compound, space group, case, theory, result, experiment
AgCr₂Ni, #123, -, DFT (LDA), magnetic moment 0.00 μB per atom, -
alpha-lithium iodate, -, -1% [0001] uniaxial strain, DFT-PBEsol, calculated energy gap 3.30 eV, unstrained LiIO3 (P63): band gap 4.43 eV (experimental indirect gap at room temperature)
VSn4S6Se4, P3m1, -, r²SCAN+rVV10, magnetic moment 0.07 μB per atom, -
Mg₄SeTe₄Zn, #8, (001) plane strained biaxially by +1.5%, DFT (LDA), me* 0.15 mₑ, -